Computed values

formula & space group & system & measured & theory & result \\
\hline
In5GaAs6 & P-4m2 & on the lattice of In5GaP6 & - & LDA & calculated lowest direct bandgap 0.195 eV \\
monoclinic AlGa$_3$SbP$_3$ & Pm, no. 6 & - & - & HISS & calculated lowest direct bandgap 1.294 eV; hole conductivity effective mass (directional harmonic mean) 0.226 m₀ \\
monoclinic Sn$_2$O$_3$ (ditin trioxide) & P2$_1$/c, no. 14 & at the lattice parameters of Pb$_2$O$_3$ & - & r2SCAN & calculated lowest direct bandgap 1.748 eV \\
In4N2PAs & I-4 & - & - & HSE06 & calculated lowest direct bandgap 0.381 eV \\
cubic LaBa$_2$SbO$_6$ & Fm$\bar{3}$m, no. 225 & at the lattice parameters of Ba$_2$YSbO$_6$ & - & LDA (VWN) & calculated lowest direct bandgap 4.463 eV \\
orthorhombic In$_2$NaI$_3$ & Immm, no. 71 & -3% (010) biaxial strain & - & mBJ & calculated lowest direct bandgap 2.276 eV \\
rhombohedral NaGeCl$_3$ & R3c, no. 161 & +0.75% (0001) biaxial strain & - & DD-r2SCANH & calculated lowest direct bandgap 6.612 eV \\
rhombohedral Zn$_4$Cd$_2$S$_5$Se & R3m, no. 160 & - & - & SCAN0 & calculated lowest direct bandgap 3.286 eV \\
LaBiGa2O6 & Imm2 & on the lattice of LaBiAl2O6 & - & HSE06 & calculated lowest direct bandgap 4.419 eV \\
monoclinic CaSr$_2$BaTe$_4$ & P2/m, no. 10 & +0.5% (100) biaxial strain & - & PBEsol & calculated lowest direct bandgap 1.455 eV \\
tetragonal Cd$_2$InTlF$_4$Cl$_2$ & I4mm, no. 107 & - & - & DD-r2SCANH & calculated lowest direct bandgap 4.426 eV \\
wurtzite cadmium monosulfide & - & under uniaxial strain of +1.5% in the [1$\bar{1}$00] direction & unstrained CdS (wurtzite, P63mc): band gap 2.41 eV (direct) & LDA & calculated lowest direct bandgap 0.842 eV \\
rhombohedral ordered In$_{0.8}$Ga$_{0.2}$As & R3m, no. 160 & - & In0.8Ga0.2As (alloy, zinc blende, F-43m): band gap 0.56 eV (film, 77 K, photoluminescence) & HSE06 & calculated lowest direct bandgap 0.291 eV \\
trigonal PtRbO$_6$I & P312, no. 149 & at the lattice parameters of KPtO$_6$I & - & LDA & calculated lowest direct bandgap 2.134 eV \\
cubic NaCs$_2$AsCl$_6$ & Fm$\bar{3}$m, no. 225 & - & - & HSE06 & calculated lowest direct bandgap 4.134 eV \\
tetragonal Bi$_2$Ca$_2$Sr$_2$S & I4/mmm, no. 139 & under uniaxial strain of -1.5% in the [001] direction & - & MN12-SX & calculated lowest direct bandgap 1.704 eV \\
trigonal GaB$_2$P$_2$Sb & P3m1, no. 156 & - & - & HSE06 & calculated lowest direct bandgap 1.179 eV; hole conductivity effective mass (directional harmonic mean) 0.240 m₀; Hill-averaged shear modulus G$_H$ 88.14 GPa; aggregate Young's modulus Y (VRH) 209.5 GPa; second-order elastic constant C$_{11}$ 229.9 GPa; second-order elastic constant C$_{12}$ 51.57 GPa \\
FrCdCl3 & Pm-3m & - & - & HSE06 & calculated lowest direct bandgap 3.565 eV \\
monoclinic InNaCs$_2$Br$_4$ & P2/m, no. 10 & - & - & TPSSh & calculated lowest direct bandgap 3.834 eV \\
tetragonal AlB$_2$N$_2$P & I$\bar{4}$m2, no. 119 & - & - & DD-r2SCANH & calculated lowest direct bandgap 2.478 eV \\
MgCdO2 & R3m & +2.4% biaxial strain in the (0001) plane & - & PBEsol & calculated lowest direct bandgap 0.705 eV \\
orthorhombic GaIn$_4$P$_4$Sb & Imm2, no. 44 & under an applied pressure of 1.5 GPa & - & N12-SX & calculated lowest direct bandgap 1.079 eV \\
cubic MgCaGe & F$\bar{4}$3m, no. 216 & - & - & GW (G0W0@r2SCAN) & calculated lowest direct bandgap 1.874 eV \\
monoclinic Rb$_4$H$_4$TeS$_3$ & Cm, no. 8 & - & - & DD-PBE0 & calculated lowest direct bandgap 3.347 eV \\
cubic SnPb$_7$Te$_8$ & Fm$\bar{3}$m, no. 225 & - & - & PBEsol & calculated lowest direct bandgap 0.289 eV \\
trigonal GaPbTlCl$_6$ & P3, no. 143 & - & - & r2SCANh & calculated lowest direct bandgap 4.516 eV \\
monoclinic ordered Al$_{0.5}$Ga$_{0.5}$S & Cm, no. 8 & - & - & LDA & calculated lowest direct bandgap 1.657 eV \\
rhombohedral InBNP & R3m, no. 160 & under an applied pressure of 15 GPa & - & HSEsol & calculated lowest direct bandgap 1.111 eV \\
monoclinic GeSi$_2$C$_3$ & Cm, no. 8 & +1% (001) biaxial strain & - & GFN1-xTB (tight binding) & calculated lowest direct bandgap 1.903 eV \\
tetragonal Sr$_4$PBiO & I4mm, no. 107 & - & - & PBEsol & calculated lowest direct bandgap 1.013 eV \\
tetragonal Al$_2$InScN$_4$ & P$\bar{4}$m2, no. 115 & -2.4% (100) biaxial strain & - & DSH & calculated lowest direct bandgap 3.553 eV \\
monoclinic Bi$_2$GaInMg$_4$N$_8$ & Pm, no. 6 & - & - & HSE06 & calculated lowest direct bandgap 1.428 eV \\